B2 ZnY; DFT (PBE); density of states within about 0.2 eV of the Fermi level: 1.144 states/eV per atom; mean Fermi velocity: 2.996 10⁵ m/s; shear modulus (Hill average): 33.16 GPa; Young's modulus (Hill average): 84.15 GPa; elastic constant C11: 90.16 GPa; elastic constant C12: 46.01 GPa [experiment: C11 = 94 GPa, C12 = 46.5 GPa (single crystal, single-crystal measurement)]
CoNiAl2 (space group P4/mmm); EAM (force field); volume: 13.2 Å³ per atom
GaAl2Sb3 (space group P3m1); DFT-LDA; volume: 28.2 Å³ per atom
Ge2BiSb3Se8 (space group R3m); DFT-LDA; volume: 24.9 Å³ per atom
YMgGe (space group Cmcm); DFT (PBE); energy of formation: -0.58 eV per atom
TaNbO5 (space group Pmm2); DFT (PBE); longest distance from O to its first shell of neighbours: 2.125 Å
h-ScN (space group P63/mmc); r2SCAN meta-GGA; lowest optical phonon at the zone centre (negative if imaginary): 260.9 cm⁻¹
SiC (space group P-6m2), uniaxially strained by -2% along [1-100]; r²SCAN+rVV10; lattice constant a: 3.038 Å; lattice constant c: 6.827 Å; density: 2.408 g/cm³; mean distance to the nearest neighbour: 1.759 Å; shortest distance from C to its first shell of neighbours: 1.758 Å; longest distance from C to its first shell of neighbours: 1.770 Å [experiment: unstrained SiC (6H, P63mc): density = 3.21 g/cm³]
Li2Sn2O5 (space group Ccc2); rigid-ion Morse (force field); volume: 15.7 Å³ per atom
Au2In3Sb (space group R3m), -2.25% biaxial strain parallel to (0001), zero out-of-plane strain; DFT (PBE); density of states within about 0.2 eV of the Fermi level: 0.385 states/eV per atom; mean in-plane stress, positive in tension: -3.217 GPa
Cr2Te2O7 (space group Imma); PBE+U; largest spin moment on one atom: 3.820 μB
LiCuS2 (space group Pnnm), -4.5% biaxial strain in the (010) plane; vdW-DF2; energy relative to the unstrained cell: 18.90 meV/atom; mean in-plane stress, positive in tension: -3.812 GPa
CaCd (space group Pm-3m), fixed SrCd cell; DFT (PBE); density of states within about 0.2 eV of the Fermi level: 0.793 states/eV per atom; mean Fermi velocity: 6.406 10⁵ m/s
Fe2SeTe (space group P4mm), -2.4% (001) biaxial strain; DFT-LDA; volume: 17.8 Å³ per atom
WMoTe4 (space group Cm), under 1 GPa pressure; PBE+D3(BJ) (remark: doubtful); static permittivity: 19.2
TaNbBi2 (space group Imm2); r2SCAN meta-GGA; volume: 23.0 Å³ per atom